DFT (LDA) gives a neutral Y self-interstitial in yttrium nickel indium silicide (Y3NiIn3Si2) (P31m, No. 157) (27-atom simulation cell) an average DOS within approximately ±0.4 eV of the Fermi level of 0.544 states/eV per atom.
DFT-PBEsol predicts that calcium rhodium palladium germanide (Ca2RhPd3Ge4) (P-4m2, No. 115) has an average DOS within approximately ±0.4 eV of the Fermi level of 0.448 states/eV per atom.
DFT-PBEsol predicts that the neutral C vacancy in Sc4SnC2Se (P-6m2, No. 187) (32-atom simulation cell) has an average DOS within approximately ±0.4 eV of the Fermi level of 0.363 states/eV per atom.
DFT (LDA) predicts that cubic SrRuO3 (Pm-3m) has an average DOS within approximately ±0.4 eV of the Fermi level of 0.720 states/eV per atom, a spin polarization near EF of 3.63 % and a largest on-site spin moment of 0.604 μB. Experiment gives SrRuO3 (Pnma) an ordered moment of 1.4 μB (for Ru, neutron powder diffraction).
r²SCAN+D3(BJ) predicts that niobium molybdenum silicide (Nb3Mo3Si2) (R32, No. 155) has an average DOS within approximately ±0.4 eV of the Fermi level of 0.408 states/eV per atom.
DFT-HSE06 gives the Mg-Zr-In compound MgZr5In6 (P-1, No. 2) an average DOS within approximately ±0.4 eV of the Fermi level of 0.443 states/eV per atom.
DFT-HSE06 predicts that substitutional Co on the Si site in xifengite (Fe5Si3) (sublattice concentration 1/12) (remark: doubtful: the cells may differ in a second way, such as a distortion that only some of them made, so their differences needn't come from the stated change) has an average DOS within approximately ±0.4 eV of the Fermi level of 0.239 states/eV per atom, a spin polarization near EF of -30.66 % and a largest on-site spin moment of 3.129 μB.
DFT-r2SCAN gives a neutral Au vacancy in AuIn (P21/m) (24-atom cell) an average DOS within approximately ±0.4 eV of the Fermi level of 0.313 states/eV per atom.
r²SCAN+rVV10 predicts that ordered CdPtSi0.75Ge0.25 (Pm, No. 6) has an average DOS within approximately ±0.4 eV of the Fermi level of 0.296 states/eV per atom.
BLYP predicts that substitutional Cd on the Ni site in Fe-Pt-Ni compound FePt2Ni (P4/mmm, No. 123) (25% Cd-doped) has an average DOS within approximately ±0.4 eV of the Fermi level of 0.929 states/eV per atom, a spin polarization near EF of -60.79 %, a total spin magnetic moment of the cell of 17.62 μB and a largest on-site spin moment of 3.202 μB.
DFT-r2SCAN predicts that substitutional Sb on the Hf site (15-fold site) in hafnium silicide (Hf5Si3) (P63/mcm, No. 193) (sublattice concentration 1/20) has an average DOS within approximately ±0.4 eV of the Fermi level of 0.524 states/eV per atom.
DFT-r2SCAN predicts that rubidium platinum phosphide (Rb4PtP2) (C2/m, No. 12) has an average DOS within approximately ±0.4 eV of the Fermi level of 0.707 states/eV per atom.
DFT-PBEsol predicts that Sr4Ni2AgAuAl8 (Cm) has an average DOS within approximately ±0.4 eV of the Fermi level of 0.459 states/eV per atom and a formation energy referenced to the Amm2 phases of Sr2NiAuAl4 and Sr2NiAgAl4 of 0.413 meV/atom.
BEEF-vdW predicts that substitutional Ga on the Al site (2-fold site) in Rh-Al compound RhAl3 (P42/mnm, No. 136) (sublattice concentration 1/24) has an average DOS within approximately ±0.4 eV of the Fermi level of 0.223 states/eV per atom.
mBEEF gives Co substituting for Rh in Y3RhZn2 (P4/mmm) (1 in 4) an average DOS within approximately ±0.4 eV of the Fermi level of 0.654 states/eV per atom, a spin polarization near EF of -0.55 %, a total spin magnetic moment of the cell of 0.922 μB and a largest on-site spin moment of 1.643 μB.
DFT-HSE06 gives substitutional Mn on the vanadium site (site 2 of 7) in V-Co compound V15Co (Cmmm, No. 65) (6.67% Mn-doped) an average DOS within approximately ±0.4 eV of the Fermi level of 0.852 states/eV per atom.
DFT-HSE06 predicts that a neutral Hf antisite on the Sb site in hafnium vanadium antimonide (Hf6VSb2) (P31m, No. 157) (27-atom simulation cell) has an average DOS within approximately ±0.4 eV of the Fermi level of 0.634 states/eV per atom.
DFT-PBEsol gives Ni6Zn2C (Fm-3m) an average DOS within approximately ±0.4 eV of the Fermi level of 0.493 states/eV per atom.
r²SCAN+D3(BJ)-ATM predicts that substitutional Al on the Si site (site 2 of 2) in calcium silicide (CaSi3) (I4/mmm, No. 139) (sublattice concentration 1/48) has an average DOS within approximately ±0.4 eV of the Fermi level of 0.321 states/eV per atom.
mTASK predicts that substitutional Ag on the Pd site in Sr-Pd-In compound SrPd4In6 (I-42m, No. 121) (sublattice concentration 1/12) has an average DOS within approximately ±0.4 eV of the Fermi level of 0.367 states/eV per atom.
DFT-r2SCAN gives substitutional Ga on the Co site (site 4 of 4) in Co-Cu compound Co7Cu (R-3m, No. 166) (14.3% Ga-doped) an average DOS within approximately ±0.4 eV of the Fermi level of 0.654 states/eV per atom, a spin polarization near EF of -59.17 %, a total spin magnetic moment of the cell of 11.03 μB and a largest on-site spin moment of 1.984 μB.
DFT-PBEsol predicts that Nb4B2SnAs (P-6m2, No. 187) has an average DOS within approximately ±0.4 eV of the Fermi level of 0.351 states/eV per atom.
HISS predicts that the Rh-In-Sn compound Rh4InSn6 (I-42m, No. 121) has an average DOS within approximately ±0.4 eV of the Fermi level of 0.286 states/eV per atom.
optB86b-vdW gives a neutral P-on-Ni antisite in NiSiP2 (P-4m2) (32-atom cell) an average DOS within approximately ±0.4 eV of the Fermi level of 0.344 states/eV per atom.